Pt3Ag2 in C2/m / optB88-vdW / cell volume per atom 16.4 A^3/atom
BaCaHg2Al2 in P-3m1 / r2SCAN / cell volume per atom 26.9 A^3/atom
Ti3NbC2 in R-3m / LDA / cell volume per atom 12.8 A^3/atom
In2GaN2As in P3m1 / MACE-MPA-0 (machine-learned potential) / cell volume per atom 18.3 A^3/atom
Ag2AlGaS2Te2 in P1 / PET-MAD-S 1.6 (machine-learned potential) / cell volume per atom 25.7 A^3/atom
NaYS2 in R-3m / mBEEF / cell volume per atom 22.6 A^3/atom [measured: volume = 22.49 Å³/atom (302 K, diffraction)]
GePb2Si2C4Sn in P1, uniaxial strain ∥ [001]: +0.5% / PET-MAD-S 1.6 (machine-learned potential) / cell volume per atom 16.3 A^3/atom
rock-salt InSe, (001)-plane biaxial strain: +0.75% / PBEsol+SOC (remark: doubtful: the k-mesh, or the interpolation on it, may be too coarse) / cell volume per atom 24.7 A^3/atom
ordered Zn0.5Hg0.5Se in Cm / TPSSh / cell volume per atom 26.3 A^3/atom
RuPtGaAl in F-43m / r2SCAN / cell volume per atom 13.7 A^3/atom
Bi7SbSe12 in Pm / rVV10 / cell volume per atom 29.5 A^3/atom
Au3Pd2 in Immm / EAM (force field) / cell volume per atom 16.1 A^3/atom
MgHg2ZnO4 in Cm / PBEsol+D3(BJ) / cell volume per atom 14.0 A^3/atom
Hf5Te in C2/m / HSE06 / cell volume per atom 22.4 A^3/atom
Sc2GaN3 in P3m1 / HSE06 / cell volume per atom 13.4 A^3/atom
Be2Sn2P3As in C2, (001)-plane biaxial strain: -2.4% / SevenNet-0+D3(BJ) (machine-learned potential) / cell volume per atom 19.5 A^3/atom
ScSbSe3 in P21/m, +1% uniaxial strain along [100] / rVV10 / cell volume per atom 27.2 A^3/atom
Sr2P in I41/amd / MACE-MPA-0 (machine-learned potential) / cell volume per atom 40.6 A^3/atom
Ca2Ag2SeTeF2 in P4mm / SevenNet-0 (machine-learned potential) / cell volume per atom 20.1 A^3/atom
V3C2N in Immm, (001)-plane biaxial strain: +0.5% / HSE06 / cell volume per atom 8.7 A^3/atom
NaIn3P2Te2 in P-4m2 / HSE06 / cell volume per atom 31.3 A^3/atom
MgCd3Hg2S6 in P3m1 / B3LYP / cell volume per atom 26.3 A^3/atom
Y2Al2Se in R-3m / PET-OMat-S (machine-learned potential) / cell volume per atom 23.4 A^3/atom
TiCu2Ga in Fm-3m / SCAN / cell volume per atom 13.1 A^3/atom
LaGa6Pd in P4/mmm / HSE06 / cell volume per atom 19.1 A^3/atom
antiperovskite Ti3InN, uniaxial strain ∥ [001]: +3% / MACE-MPA-0 (machine-learned potential) / cell volume per atom 15.1 A^3/atom
MgNbZnNi in F-43m / rMS-RPBEl / cell volume per atom 15.0 A^3/atom
RuP in Cmcm / PET-OMAD-S (machine-learned potential) / cell volume per atom 14.9 A^3/atom
SiGe4C in P3m1, +0.75% uniaxial strain along [1-100] / r2SCAN+SOC / cell volume per atom 18.8 A^3/atom
Au2In2Sb in P-3m1, uniaxial strain ∥ [11-20]: -3% / PET-OMAD-S (machine-learned potential) / cell volume per atom 23.3 A^3/atom
CuAsS2 in Pnma / PET-MAD-S 1.6 (machine-learned potential) / cell volume per atom 19.8 A^3/atom
ReO3-type CaZrF6, (001)-plane biaxial strain: +2.4% / AM05 / cell volume per atom 20.0 A^3/atom